First-principles data

Crystal; Functional; Result; experimental value
mullite-type Bi2Ga4O9; BLYP; "length of lattice vector a 8.167 angstrom; unit-cell parameter b 8.586 angstrom; lattice constant c 6.066 angstrom"; a = 7.848, b = 8.23, c = 5.875 Å (293 K, diffraction, on the paper's own axes)
TlSe-type TlInSe2; B3LYP; "length of lattice vector a 8.506 angstrom; lattice constant c 7.063 angstrom"; a = 8.084, c = 6.844 Å (TlSe type, 298 K, X-ray powder diffraction)